Simulation summary

We ran DFT-HSE06 on spinel zinc silicate and found that its calculated direct gap E_g,dir is 4.549 eV. Measurements on Zn2SiO4 (willemite, R-3) find a band gap of 5.4 eV.
When Pd2SiGeS8 [P-1] is calculated with rVV10, the bulk modulus K is 47 GPa.
We ran DFT-PBEsol on monoclinic BeCd2Se3 [#9] and found that its lowest optical phonon frequency at Γ (imaginary shown as negative) is 41.38 1/cm.
When ScCu3Al2O6 [P-3m1] is calculated with DFT-PBEsol, the low-frequency dielectric constant is 11.0.
We ran HSE12 on tetragonal RuNi4Al5 [#123] and found that its near-Fermi-level density of states (DOS, window half-width ≈ 0.2 eV) is 0.274 states/eV per atom.
We ran DFT-r2SCAN on orthorhombic TaMo2Pt [#40] (remark: doubtful) and found that its ΔE_mix vs. Pm-3n Mo3Pt and Pm-3n Ta3Pt is -38.25 meV atom⁻¹.
We ran DFT-PBEsol on hexagonal RbAgS [#187] (remark: doubtful: the gap is so narrow that the bands may be inverted) and found that its electron effective mass is 0.07 m0.
We ran r²SCAN0 on rhombohedral Cs4BeAs2 [#166] and found that its calculated band gap is 2.30 eV.
When tetragonal MgVGe [#129] is calculated with DFT-r2SCAN, the E_f is -0.30 eV/atom.
When LaCu2BiO2Se2 [P4mm] (+1% biaxial strain in the (100) plane) is calculated with DFT-PBEsol, the average volume per atom is 17.4 Å^3/atom.
When Cd5S3SeTe [Imm2] is calculated with DFT-r2SCAN (remark: doubtful), the low-frequency dielectric constant is 9.9.
When cubic HfFeIrIn [#216] (biaxial ε_∥ = -2.4%, (110) plane) is calculated with DFT-PBEsol, the calculated band gap is 0.00 eV.
We ran DFT-PBEsol on BaSr2NiO4 [C2/c] (at 5 GPa) and found that its average volume per atom is 15.2 Å^3/atom.
When orthorhombic Pt2As [#71] (in the Ni2As lattice) is calculated with DFT-PBEsol, the near-Fermi-level density of states (DOS, window half-width ≈ 0.2 eV) is 0.348 states/eV per atom, the mean carrier speed at the Fermi energy is 8.000 10⁵ m/s, the directionally averaged bare plasma frequency is 7.245 eV and the orientationally averaged ρλ figure of merit is 8.469 10⁻¹⁶ Ω m².
When rhombohedral Ca2Pd3Zn [#166] is calculated with MACE-MPA-0 (machine-learned potential), the average volume per atom is 19.3 Å^3/atom.
When cubic LaSeCl [#216] is calculated with DFT-PBEsol (remark: without LO-TO splitting), the top zone-centre optical mode is 178 1/cm.
When HfPt2SSe5 [P3m1] is calculated with r²SCAN+D3(BJ), the volumetric mass density is 8.293 g/cm^3, the ⟨d_NN⟩ is 2.538 Å, the unit-cell parameter a is 3.695 Å, the unit-cell parameter c is 16.86 Å and the ⟨d⟩ from the Hf site to its 6 NNs is 2.656 Å.
When tetragonal KNaMg2Bi2 [#99] is calculated with DFT-HSE06, the elastic Debye temperature θ_D is 170.7 K.
We ran r²SCANh on triclinic Cu2ZnSnS3Se [#1] and found that its calculated band gap is 1.02 eV.
When cubic Ca6PtO8 [#225] is calculated with DFT-r2SCAN, the direction-averaged hole mass m_h (harmonic mean) is 2.100 m0.
When trigonal Si3Ge2Sn [#156] is calculated with DFT-HSE06, the calculated band gap is 0.29 eV.
We ran evGW0@r²SCAN on trigonal Al2BP2As [#156] (biaxial ε_∥ = -0.5%, (10-10) plane) and found that its calculated direct gap E_g,dir is 2.301 eV.
When KLi2BP2 [I4/mmm] is calculated with DFT-PBEsol, the calculated direct gap E_g,dir is 1.508 eV.
When cubic Lu3GaN [#221] is calculated with SevenNet-0 (machine-learned potential), the isotropic aggregate V_P is 3.741 km s⁻¹, the shear sound speed (polycrystalline) is 1.975 km s⁻¹ and the elastic Debye temperature θ_D is 243.8 K.
We ran MS-B86bl on tetragonal Hg2BrI [#101] and found that its near-Fermi-level density of states (DOS, window half-width ≈ 0.2 eV) is 0.972 states/eV per atom.
We ran r²SCAN+rVV10 on hexagonal ZrTiAs2 [#187] and found that its near-Fermi-level density of states (DOS, window half-width ≈ 0.2 eV) is 0.393 states/eV per atom.
When tetragonal ZrCdIn2 [#123] is calculated with LAK, the near-Fermi-level density of states (DOS, window half-width ≈ 0.2 eV) is 0.259 states/eV per atom.
When tetragonal silver aluminium selenide [#115] (biaxial ε_∥ = +1.5%, (001) plane) is calculated with DFT-r2SCAN (remark: doubtful: two programs disagree under PBEsol), the direction-averaged lattice contribution to the thermal conductivity at 300 K is 1.841 W/mK, the κ_L (⊥ c, 300 K) is 2.218 W/mK and the average κ_L at 300 K (isotopically pure) is 1.851 W/mK.
We ran DFT-r2SCAN on rhombohedral magnesium sulfide [#160] and found that its volumetric mass density is 2.063 g/cm^3, its ⟨d_NN⟩ is 2.451 Å, its unit-cell parameter a is 4.015 Å, its unit-cell parameter c is 39.01 Å and its ⟨d⟩ from the S site to its 4 NNs is 2.452 Å. In experiments on MgS (cubic, Fm-3m), the density is 2.68 g/cm³ (298 K).
When monoclinic Sn7Ge6Si3 [#6] is calculated with DFT-r2SCAN, the average volume per atom is 27.2 Å^3/atom.
When zinc telluride is calculated with PET-OMAD-S (machine-learned potential), the E_f is -0.40 eV/atom. In the lab, ZnTe (F-43m) shows a formation enthalpy of -120 kJ/mol, or -0.61 eV/atom (298 K, thermochemical tables).
We ran DFT-r2SCAN on CoPtGe [F-43m] and found that its average volume per atom is 14.7 Å^3/atom.